Computed values

We ran HSE06@PBE on monoclinic KH2PO3S (Cm, monoclinic) (+3% (001) biaxial strain) and found that its theoretical minimum direct band gap is 5.854 eV.
When rhombohedral Cu6Sn (R-3m, rhombohedral) is calculated with r²SCAN, the ΔE_f is 0.06 eV per atom.
We ran r²SCAN on rhombohedral KNbO3 (R3m) and found that its theoretical band gap E_g is 2.58 eV.
We ran PBEsol on As4Te3 (R-3m) and found that its atomic volume is 24.9 A^3/atom.
When orthorhombic CISb (Pmmn, orthorhombic) is calculated with r2SCAN+D3(BJ), the theoretical minimum direct band gap is 1.877 eV.
When Zn8S3Se4Te (P4/mmm) is calculated with PBEsol, the atomic volume is 18.1 A^3/atom.
We ran LDA on monoclinic C2H9N4O4As (Cc, monoclinic) (P = 1 GPa) and found that its theoretical band gap E_g is 4.72 eV.
We ran MS0 on rhombohedral Ta2Co3NiSi6 (R3m, rhombohedral) (P = 3 GPa) and found that its DOS near E_F (about ±0.4 eV) is 0.334 states/eV per atom.
When monoclinic Pb7SnS6Se2 (P2/m, monoclinic) is calculated with HSE06, the ΔE_f is -0.53 eV per atom.
We ran r²SCAN on monoclinic AlGaO3 (C2/c, monoclinic) (+1.6% (001) biaxial strain) and found that its atomic volume is 10.0 A^3/atom.
We ran HSE12s on rhombohedral BaCoC2O6 (R-3m, rhombohedral) (ferromagnetic (10-10) sheets with alternating magnetization) (remark: doubtful: the cells may be in different spin or electronic states, so their differences needn't come from the stated change) and found that its theoretical band gap E_g is 6.00 eV.
We ran rev-vdW-DF2 on monoclinic ReSSe (Cm, monoclinic) and found that its DOS near E_F (about ±0.2 eV) is 0.256 states/eV per atom.
When monoclinic WVSiGe3 (C2, monoclinic) is calculated with r²SCAN, the DOS near E_F (about ±0.2 eV) is 0.497 states/eV per atom.
We ran MS1 on tetragonal Co2FePtNi2 (P4mm, tetragonal) and found that its magnetic moment is 1.36 μ_B/atom.
When orthorhombic Sr2Mn4Si3Ge (Amm2, orthorhombic) is calculated with r²SCAN, the DOS near E_F (about ±0.2 eV) is 0.437 states/eV per atom, the near-E_F spin polarization is -31.80 % and the max. atomic spin moment m_s is 2.444 μB.
When rhombohedral Sc2Au2Cd3 (R-3m, rhombohedral) is calculated with AM05, the DOS near E_F (about ±0.2 eV) is 0.469 states/eV per atom.
When orthorhombic ordered Sc0.2Al0.8N (Immm, orthorhombic) (-2.4% (001) biaxial strain) is calculated with PBEsol, the energy at which optical absorption first reaches 10 per micrometre is 3.898 eV, the reflectance R at λ = 589 nm is 20.90 %, the real part of the complex refractive index at 589 nm is 2.683, the extinction coefficient at 589 nm is 0.056, the real part of the complex refractive index at 193 nm is 2.873 and the extinction coefficient at 193 nm is 0.764. Experimentally, Sc0.2Al0.8N (wurtzite, P63mc) has a refractive index of 2.124 (film, at 1550 nm, in the basal plane, prism coupling).
When MgBeHg2Te4 (P3m1) is calculated with HSE06, the ΔE_f is -0.44 eV per atom.
When SnZn5Te6 (P3m1) is calculated with LDA (remark: doubtful: it includes the strain energy of another functional's geometry), the ΔE_f is -0.15 eV per atom.
We ran HSE06 on rhombohedral YCuF6 (R-3, rhombohedral) (remark: doubtful: it relaxed to a cell whose proportions differ from the given one's by over 8%) and found that its direction-averaged hole mass m_h (harmonic mean) is 1.962 mₑ and its max. atomic spin moment m_s is 1.274 μB.
When monoclinic Bi7SbS12 (Pm, monoclinic) is calculated with r2SCAN+D3(BJ), the ΔE_f is -0.49 eV per atom.
We ran LMBJ on S2As2O9 (P21/c) (at 1 GPa) and found that its direction-averaged hole mass m_h (harmonic mean) is 2.754 mₑ.
We ran HSE06 on tetragonal Nb2Co5NiAl4 (I4/mmm, tetragonal) and found that its atomic volume is 12.0 A^3/atom.
When tetragonal K2TeO2F4 (I4/m, tetragonal) (lattice parameters set to Rb2TeO2F4 values) is calculated with SevenNet-l3i5 (machine-learned potential), the bulk elastic modulus is 7 GPa.